Calculated properties

## CaFCl [P4/nmm], (001)-plane biaxial strain: +1.5%
LDA results
energy relative to the unstrained cell: 2.045 meV/atom
mean in-plane stress, positive in tension: 1.389 GPa

## SiGe [P3m1], +0.75% uniaxial strain along [0001]
SCAN results
calculated band gap: 0.41 eV
observed: Si0.5Ge0.5 (alloy, amorphous): optical gap 1.45 eV (film, hydrogenated a-Si,Ge:H, about 50 at.% Ge, glow discharge, Tauc plot)

## Co₂AlSb [Pmn2₁]
LDA results
calculated band gap: 0.00 eV

## γ′-TaCo₃, (111)-plane biaxial strain: -1.5%
PBEsol results
density of states within about 0.2 eV of the Fermi level: 0.956 states/eV per atom
mean Fermi velocity: 2.601 10⁵ m/s
mean in-plane stress, positive in tension: -9.625 GPa

## Fe2Co2Ni [I4mm]
EAM (force field) results
lowest optical phonon at the zone centre (negative if imaginary): 120.4 cm⁻¹

## Ni₄TiSiO₈ [F4̄3m], with the lattice vectors of Ni₄TiGeO₈
PBEsol results
largest spin moment on one atom: 1.521 μB

## In₂Ga₄As₅Sb [P3m1]
GFN1-xTB (tight binding) results
volume: 25.6 Å³ per atom

## 3R-MoS₂ [R3m], (0001)-plane biaxial strain: +1.5%
PBE+D3(BJ) results
volume: 17.5 Å³ per atom
observed: unstrained MoS2 (R3m): volume 17.68 Å³/atom (diffraction)